Hg5S2Se2Te [R3m]; r²SCAN+D3(BJ); cell volume per atom: 28.8 Å3/atom
Al3 Cu1 Ga1 In1 S8 [No. 160]; PBEsol0; cell volume per atom: 18.2 Å3/atom
As1 Ga4 P3 [No. 38]; DFT (PBEsol); cell volume per atom: 20.7 Å3/atom
ScInAl2N4 [P-4m2], +2.4% biaxial strain in the (001) plane; SCAN; cell volume per atom: 12.7 Å3/atom
Ag1 Ga2 Na1 Te4 [No. 82]; MACE-MPA-0 (machine-learned potential); cell volume per atom: 33.6 Å3/atom
Mn2 Si2 Y1 [No. 69]; HSE06 hybrid DFT (remark: doubtful); cell volume per atom: 17.9 Å3/atom
zinc-blende boron phosphide, under uniaxial strain of +1% in the [110] direction; optPBE-vdW; cell volume per atom: 12.0 Å3/atom [experiment: unstrained BP (F-43m): volume 11.77 Å³/atom (diffraction)]
Hf5SnSe12 [F222]; HSE06 hybrid DFT; cell volume per atom: 26.4 Å3/atom
BaPd2As2 [P4/mmm]; rev-vdW-DF2; cell volume per atom: 22.4 Å3/atom
Cd1 Pd1 Ti6 [No. 200]; rVV10; cell volume per atom: 17.1 Å3/atom
Cu1 In1 Ni1 Pd1 [No. 2]; HSE06 hybrid DFT; cell volume per atom: 14.3 Å3/atom
TaTiC2 [P4/mmm]; MACE-MPA-0 (machine-learned potential); cell volume per atom: 10.7 Å3/atom